First-principles data

Cu₂ZnSiS₄ (Pmn2₁), at 2.5 GPa; PBEsol; mean atomic volume 17.1 Å^3/atom; vs observed: Cu2ZnSiS4 (Pmn21) at ambient pressure: volume = 18.26 Å³/atom (296 K, diffraction)
Ca₄TeSeF₄ (Cmmm), +1% biaxial strain in the (001) plane; HSE06; mean atomic volume 18.9 Å^3/atom
TiPtPd₂ (Cmcm); SevenNet-0 (machine-learned potential); mean atomic volume 15.3 Å^3/atom
HfSSe (P3m1), -1.6% biaxial strain in the (0001) plane; HSE06+D3(BJ); mean atomic volume 21.6 Å^3/atom
β-HfNBr (R3̄m); LDA; mean atomic volume 17.6 Å^3/atom; vs observed: HfNBr (Pmmn): volume = 21.12 Å³/atom (diffraction)
Ti₃Pt₃Ge₂C (I4̄m2); WC; mean atomic volume 16.3 Å^3/atom
WSSe (R3m), +1% biaxial strain in the (0001) plane; SevenNet-0+D3(BJ) (machine-learned potential); mean atomic volume 18.7 Å^3/atom
hexagonal NbB₂; PBEsol; mean atomic volume 9.1 Å^3/atom